{"compound": "matlockite-type SrFCl", "method": "DFT-r2SCAN", "volume [Å^3/atom]": 19.8, "measured": "volume = 19.74 Å³/atom (diffraction)"}
{"compound": "tetragonal Zr2LaKO6", "space_group": "#121", "system": "at 4.5 GPa", "method": "DFT (LDA)", "volume [Å^3/atom]": 13.0}
{"compound": "monoclinic ordered ZnGeSe1.5Te1.5", "space_group": "#8", "method": "PBE+D3(BJ)", "volume [Å^3/atom]": 26.2}
{"compound": "HfTiV2N4", "space_group": "P2/m", "method": "MACE-MPA-0 (machine-learned potential)", "volume [Å^3/atom]": 9.6}
{"compound": "tetragonal Co3FeLa4Si4", "space_group": "#121", "method": "DFT-PBEsol", "volume [Å^3/atom]": 19.1}
{"compound": "orthorhombic NbVO4", "space_group": "#65", "method": "MACE-MPA-0 (machine-learned potential)", "volume [Å^3/atom]": 11.6}
{"compound": "orthorhombic ordered Ge0.5Si0.5O2", "space_group": "#18", "method": "MACE-MPA-0 (machine-learned potential)", "volume [Å^3/atom]": 8.7}
{"compound": "Er3FeCrS7", "space_group": "P63", "method": "DFT-PBE", "volume [Å^3/atom]": 19.7}